{"compound": "TaTi3 intermetallic", "space_group": "Fm-3m", "method": "DFT (PBE)", "density [g/cm³]": 7.750, "mean distance to the nearest neighbour [Å]": 2.827, "lattice constant a [Å]": 6.528, "mean distance from Ta to its 8 nearest neighbours [Å]": 2.827, "mean distance from Ti to its 8 nearest neighbours [Å]": 2.827}
{"compound": "rhombohedral Bi", "space_group": "R-3m", "system": "(0001) surface, 11.6 Å film", "measured": "Bi (R-3m): work function 4.17 eV (contact potential)", "method": "DFT (PBE)", "work function [eV]": 4.2}
{"compound": "1T-PtSe2", "method": "PBE+D3(BJ)", "energy of formation [eV per atom]": -0.4}
{"compound": "Cs4TlIn3I8 (cesium thallium indium iodide)", "space_group": "P-3m1", "method": "DFT (PBEsol)", "remark": "doubtful: it includes the strain energy of another functional's geometry", "energy of mixing from CsTlI2 and CsInI2 in the P-3m1 structure [meV/atom]": 0.069}
{"compound": "(11-20) ZnGeCSe surface", "space_group": "R3m", "system": "d_slab = 3.5 Å", "method": "vdW-DF2", "remark": "doubtful: it includes the strain energy of another functional's geometry", "surface energy [J/m²]": 0.3}
{"compound": "TiNiGe2 (titanium nickel germanide)", "space_group": "Pmn21", "system": "(1 0 0) slab, d_slab = 3.9 Å", "method": "DFT (PBE)", "density of states within about 0.2 eV of the Fermi level [states/eV per atom]": 0.613}
{"compound": "InGaSeTe", "space_group": "R3m", "system": "sheet, 4L", "method": "PBE+D3(BJ)", "remark": "doubtful", "electron affinity [eV]": 5.1}
{"compound": "W2MoGe2Si4", "space_group": "Imm2", "system": "(110) surface, 9.3 Å film", "method": "PET-OMAD-S (machine-learned potential)", "surface energy [J/m²]": 2.5}
{"compound": "InGaSSe", "space_group": "P-6m2", "system": "V_Ga^{0}, 32-site supercell", "method": "PBEsol+D3(BJ)", "remark": "doubtful", "net spin moment of the cell [μB]": 0.329, "largest spin moment on one atom [μB]": 0.036}
{"compound": "cubic antiperovskite Li3OCl", "system": "V_Cl^{0}, 40-site supercell", "method": "DFT (LDA)", "net spin moment of the cell [μB]": 0.963, "largest spin moment on one atom [μB]": 0.013}
{"compound": "Li2LuIn intermetallic", "space_group": "Fm-3m", "system": "V_In^{0}, 32-atom simulation cell, with respect to the elemental phases", "method": "MACE-MPA-0 (machine-learned potential)", "defect formation energy [eV]": 3.1}
{"compound": "(0001) Te-I surface", "system": "d_slab = 17.9 Å", "measured": "bulk Te (P3121): band gap 0.33 eV", "method": "r2SCAN+rVV10", "theoretical band gap [eV]": 0.0}
{"compound": "(11-20) Al2PAs surface", "space_group": "R3m", "system": "d_slab = 5.9 Å", "method": "DFT (r2SCAN)", "mean distance to the nearest neighbour [Å]": 2.360, "distance between the film's outermost nuclei [Å]": 4.454, "shortest distance between two atoms [Å]": 2.311}
{"compound": "K4OI2", "space_group": "I4/mmm", "system": "(100) surface, 13.4 Å film", "method": "DFT (PBE)", "electron affinity [eV]": 1.8}
{"compound": "CdF2 (cadmium fluoride)", "space_group": "I4/mmm", "system": "O_F, biaxial ε∥ = -1.2% on (001), 4.17% O", "measured": "undoped CdF2 (Fm-3m): band gap 8.0 eV (approximate)", "method": "DFT (PBEsol)", "theoretical widest gap near the Fermi level [eV]": 1.753, "theoretical gap between filled and empty levels [eV]": 0.341}
{"compound": "HfSnSe2Te2", "space_group": "Pm", "system": "sheet, thickness 1 layer", "method": "r2SCAN+D3(BJ)", "cleavage energy [J/m²]": 0.3}
{"compound": "Na2FeCdAs2 (sodium iron cadmium arsenide)", "space_group": "P-4m2", "system": "(0 0 1) slab, d_slab = 7.2 Å", "method": "DFT (PBEsol)", "mean distance to the nearest neighbour [Å]": 2.779, "distance between the film's outermost nuclei [Å]": 4.978, "shortest distance between two atoms [Å]": 2.641}
{"compound": "TlInS2", "space_group": "I222", "method": "DFT (PBEsol)", "highest zone-centre vibration of the computed cell [cm⁻¹]": 314.8}
{"compound": "Cd2HgTe3 (cadmium mercury telluride)", "space_group": "I-4m2", "system": "(1 0 0) slab, d_slab = 7.1 Å", "method": "HSE06@PBE", "theoretical band gap [eV]": 1.8}
{"compound": "Ge4S7Se", "space_group": "P3m1", "method": "PET-OMAD-S+D3(BJ) (machine-learned potential)", "volume [Å³ per atom]": 18}
{"compound": "Au3In intermetallic", "space_group": "Fmmm", "method": "PBE+D3(BJ)", "density of states within about 0.4 eV of the Fermi level [states/eV per atom]": 0.280}
{"compound": "In2GaP3 (indium gallium phosphide)", "space_group": "P3m1", "system": "(11-20) slab, d_slab = 4.1 Å", "method": "HSE06@PBE", "electron affinity [eV]": 3.4}
{"compound": "WSeTe", "space_group": "P63mc", "system": "sheet, 2L", "method": "DFT (PBE)", "theoretical band gap [eV]": 0.7}
{"compound": "FeNiB (iron nickel boride)", "space_group": "Ima2", "system": "(0 1 0) slab, d_slab = 5.0 Å", "method": "PET-OMat-S (machine-learned potential)", "surface energy [J/m²]": 2.8}
{"compound": "Sb4SeTe5", "system": "V_Te^{0} (site 1 of 3) in a sheet, 20-site supercell", "method": "DFT (PBEsol)", "remark": "doubtful", "ionization potential [eV]": 4.6}
{"compound": "CuZnS2", "space_group": "P3m1", "system": "(11-20) surface, 3.7 Å film", "method": "DFT (PBEsol)", "mean distance to the nearest neighbour [Å]": 2.167, "distance between the film's outermost nuclei [Å]": 2.637, "shortest distance between two atoms [Å]": 2.131}
{"compound": "(11-20) AlBN2 surface", "space_group": "R3m", "system": "d_slab = 7.1 Å", "method": "rSCAN", "ionization potential [eV]": 5.1}
{"compound": "Nb4C3 (niobium carbide)", "space_group": "R-3m", "system": "(11-20) slab, d_slab = 7.8 Å", "method": "DFT (r2SCAN)", "density of states within about 0.2 eV of the Fermi level [states/eV per atom]": 0.525}
{"compound": "SiO2", "space_group": "P6322", "measured": "SiO2 (α-tridymite): formation enthalpy -3.1406 eV/atom (298 K)", "method": "WC", "remark": "doubtful: it includes the strain energy of another functional's geometry", "energy of formation [eV per atom]": -2.8}
{"compound": "(1 0 0) SnSiO4 surface", "space_group": "Pmn21", "system": "d_slab = 5.9 Å", "method": "DFT (PBE)", "ionization potential [eV]": 7.3}
{"compound": "WMoGe2Si2", "space_group": "Amm2", "system": "Hf_W, dopant: Hf, 25%", "method": "RPBE", "density of states within about 0.4 eV of the Fermi level [states/eV per atom]": 0.243}
{"compound": "PdAuPb8 intermetallic", "space_group": "C222", "method": "DFT (PBEsol)", "volume [Å³ per atom]": 28}